Calculated properties

DFT (PBE) predicts that rhombohedral Mo4Te3 in R-3m ((0001) plane strained biaxially by +1.6%) has a volume of 21 Å³/atom.
CHGNet 0.3.0 (machine-learned potential) gives Cu3TeS3Cl in R3m (-2.4% biaxial strain in the (10-10) plane) a volume of 20 Å³/atom. Measurements on unstrained Cu3TeS3Cl (R3m) find a volume of 20.25 Å³/atom (diffraction).
r2SCAN meta-GGA predicts that cubic PdPtSi in F-43m has a density of states within about 0.2 eV of the Fermi level of 0.517 states/eV per atom and a mean Fermi velocity of 8.175 10⁵ m/s.
DFT (PBEsol) predicts that tetragonal Al2TlCAs in P4mm ((001) plane strained biaxially by +1%) has a volume of 20 Å³/atom.
PET-OMat-S (machine-learned potential) predicts that orthorhombic Ni5Co5HfCa in Cmm2 (-1.2% [010] uniaxial strain) has a volume of 13 Å³/atom.
DFT (PBEsol) predicts that hexagonal AlHf in P-6m2 (+2% [1-100] uniaxial strain) has a volume of 19 Å³/atom.
PBE+D3(BJ) gives orthorhombic Zn3S2Se in C222 a density of 5.100 g/cm³, a mean distance to the nearest neighbour of 2.385 Å, a lattice constant a of 3.781 Å, a lattice constant b of 6.658 Å, a lattice constant c of 8.775 Å and a mean distance from the Zn site to its 2 nearest neighbours of 2.372 Å.
HSE06@PBE gives orthorhombic Ba3P4 in Fdd2 a calculated band gap of 1.1 eV.
DFT-LDA gives rhombohedral NiPd in R-3m (R-3m symmetry prior to optimization) a density of states within about 0.2 eV of the Fermi level of 1.756 states/eV per atom, a mean Fermi velocity of 2.457 10⁵ m/s, a spin polarisation near the Fermi level of -66.89 % and a largest spin moment on one atom of 0.804 μB.
DFT (PBE) predicts that tetragonal Sn2Ag3Cu3 in P4mm (at p = 10 GPa) has a volume of 16 Å³/atom.
DFT (PBE) gives cubic tantalum carbide (+0.75% [111] uniaxial strain) (remark: doubtful: it includes the strain energy of another functional's geometry) an energy relative to the unstrained cell of -0.692 meV/atom.
r2SCAN meta-GGA predicts that rhombohedral GaFeLa2O6 in R-3 (in the La2FeAlO6 lattice) has a net magnetic moment of 0.5 μB/atom.
DFT (PBEsol) predicts that monoclinic Ni8PdPtFe2 in P2/m ((001) plane strained biaxially by +3%) has a density of states within about 0.4 eV of the Fermi level of 1.130 states/eV per atom, a spin polarisation near the Fermi level of -58.86 % and a largest spin moment on one atom of 3.004 μB.
PET-OMAD-S (machine-learned potential) gives rhombohedral Sc3GaO6 in R3 ((0001) plane strained biaxially by +1%) a volume of 11 Å³/atom.
Stillinger-Weber (force field) predicts that rhombohedral ordered Cd0.5Zn0.5Se in R3m ((0001) plane strained biaxially by +3%) has a volume of 26 Å³/atom.
r2SCAN meta-GGA predicts that InAlSb2 in P-4m2 (at 2 GPa) has a calculated smallest direct gap of 1.194 eV.
r2SCAN meta-GGA gives trigonal ordered Si0.5Ge0.25Sn0.25 in P3m1 (-2.25% [1-100] uniaxial strain) a volume of 24 Å³/atom.
DFT (PBEsol) gives tetragonal AlRuTaTi in P4mm a formation energy of -0.3 eV/atom.
DFT (PBE) predicts that cubic iron platinum in Pm-3m (remark: not the ground state) has a net magnetic moment of 1.7 μB/atom. Experimentally, FePt (L1_0, P4/mmm) has a saturation moment per atom of 1.7 μB (approximate value, magnetometry).
DFT (PBE) predicts that monoclinic ordered HfGe0.5Si0.5O4 in C2/m has a volume of 11 Å³/atom.
DFT (PBEsol) predicts that FePtPdNi in R3m (+2% biaxial strain in the (10-10) plane) has a strain normal to the (10-10) plane of -1.618 %.
rigid-ion Morse (force field) gives high-temperature clinoenstatite (MgSiO3) in C2/c (+1.5% biaxial strain in the (001) plane) an energy relative to the unstrained cell of 2.134 meV/atom and a mean in-plane stress, positive in tension of 1.957 GPa.
r²SCAN+rVV10 gives monoclinic ferrous chloride in C2/m (remark: not the ground state) a calculated band gap of 0.0 eV.
GFN1-xTB (tight binding) predicts that orthorhombic ordered GaP0.75Sb0.25 in Amm2 (+1.5% [100] uniaxial strain) has an energy relative to the unstrained cell of 1.480 meV/atom and a uniaxial stress, positive in tension of 1.301 GPa.